When SSeSn [I4<sub>1</sub>md, #109] ([110] axis strained uniaxially by +1%) is calculated with PET-MAD-S 1.6 (machine-learned potential), the volume is 25.3 Å³ per atom.

We ran HSE on CaCr<sub>4</sub>MnSe<sub>8</sub> [F-43m, #216] ([111] axis strained uniaxially by -0.5%) and found that its computed band gap is 1.32 eV.

We ran MACE-MPA-0 (machine-learned potential) on InPdPtSc [F-43m, #216] (-1.2% (111) biaxial strain) and found that its lowest optical phonon at the zone centre (negative if imaginary) is 74.21 cm⁻¹.

Measurements on ScP (Fm-3m) find a volume of 18.74 Å³/atom (diffraction). We ran r²SCAN on scandium monophosphide [P6<sub>3</sub>/mmc, #194] and found that its volume is 19.1 Å³ per atom.